First-principles data

Compound  Space group  experimental value  Functional  Remark  Result
Mg$_2$NiH$_4$  P2$_1$3, #198  -  r2SCAN+rVV10  -  formation energy -0.3 eV/atom
CuCl$_3$  R$\bar{3}$, #148  -  r2SCAN+rVV10  -  computed band gap 0.7 eV
KPbBi  P6$_3$mc, #186  -  Slack's formula on r2SCAN+rVV10's elastic constants  -  lattice thermal conductivity at 300 K by Slack's formula 1.4 W/(m K)
NaPdZr$_2$F$_{11}$  C2/m, #12  -  DFT (PBE)  -  magnetic moment 0.0 μB/atom
BeFe(BF$_4$)F$_3$  P1, #1  -  PBEsol+U+V (U and V by linear response)  -  largest moment of an atom by PBEsol+U+V 3.38 μB
PmLuO$_3$  Cm, #8  -  DFT (PBEsol)  -  formation energy -3.5 eV/atom
BaPdF4  I4/mcm  -  hybrid DFT (HSE06)  -  formation energy -2.8 eV/atom
Tl$_2$Ag$_2$TiS$_4$  I$\bar{4}$2m, #121  -  r2SCAN+rVV10  -  density 5.20 g/cm³; energy above competing phases 61 meV/atom; cohesive energy 3.80 eV/atom
BaMgAsH  P3m1, #156  -  G0W0@r2SCAN  -  computed excess of the least direct gap over the band gap by G0W0, before the exciton 0.39 eV
ZnCr$_2$O$_4$  Fd$\bar{3}$m, #227  formation enthalpy -1550 kJ/mol (298 K, thermochemical tables)  DFT (r2SCAN)  -  formation energy -2.3 eV/atom
ZnFeO3  R3  -  r2SCAN+U  -  magnetic moment 0.8 μB/atom
Na2FeO4  Cmcm  -  DFT (r2SCAN)  -  largest atomic moment 1.26 μB; magnetisation 0.00 T; lead of parallel spins over the best other order -6.8 meV per magnetic atom
RbTl$_2$SbF$_6$  Fm$\bar{3}$m, #225  -  r2SCAN+rVV10  -  magnetic moment 0.0 μB/atom
Er$_2$Be$_6$O$_9$  C2, #5  -  DFT (PBE)  4f moments left out  magnetic moment 0.0 μB/atom
FeO$_2$  P4$_2$/mnm, #136  -  DFT (r2SCAN)  -  density 4.89 g/cm³
Yb$_3$SnN  Pm$\bar{3}$m, #221  -  DFT (r2SCAN)  -  formation energy -1.2 eV/atom
K$_3$W$_2$Cl$_9$  R3, #146  -  r2SCAN+U  -  magnetic moment 0.0 μB/atom
CsBiSe$_2$  R$\bar{3}$m, #166  -  r2SCAN+rVV10  -  energy given off on taking up O2 3.30 eV per molecule; mass that the first step takes up as O2 2.4 %
PrHBr$_2$  P6$_3$/mmc, #194  -  DFT (PBE)  -  volume 28 Å³/atom
TlCrO2  R-3m  -  DFT (PBEsol)  -  density 8.74 g/cm³; states at Fermi level 0.57 per eV per atom
Ba$_2$CrTaO$_6$  R3m, #160  -  DFT (r2SCAN)  -  formation energy -3.1 eV/atom
RhPdPb  Pnma  -  DFT (r2SCAN)  -  formation energy -0.1 eV/atom
Na$_2$PdH$_4$  I4/mmm, #139  -  DFT (r2SCAN)  -  volume 13 Å³/atom
Cs$_4$Au$_3$F$_{13}$  C2/m, #12  -  DFT (r2SCAN)  -  volume 20 Å³/atom
CCl$_2$F$_2$  Fdd2, #43  -  diffusion Monte Carlo on cohesion (with LDA's fixed nodes, against r2SCAN+rVV10)  -  correction by diffusion Monte Carlo to the cohesive energy -0.11 eV per atom
MnSiO$_4$  Cmmm, #65  -  r2SCAN+U  -  largest atomic moment 2.51 μB; magnetisation 0.00 T; lead of parallel spins over the best other order -16 meV per magnetic atom
NiP2  Pnnm  NiP2 (C2/c): optical gap 0.73 eV (300 K, direct)  hybrid DFT (HSE06)  -  computed band gap 0.0 eV
DyGaO3  Pnma  -  hybrid DFT (HSE06)  4f levels left out  computed band gap 5.8 eV
SrSeO$_3$  P2$_1$/m, #11  -  DFT (PBE)  -  magnetic moment 0.0 μB/atom
KSrBi  Pnma, #62  -  r2SCAN+rVV10  -  formation energy -0.9 eV/atom
CrVI$_2$Cl$_2$  C2/c, #15  -  r2SCAN+U+rVV10  -  formation energy -1.1 eV/atom
Li$_2$GeO$_3$  Cmc2$_1$, #36  volume 10.66 Å³/atom (diffraction)  DFT (r2SCAN)  -  volume 11 Å³/atom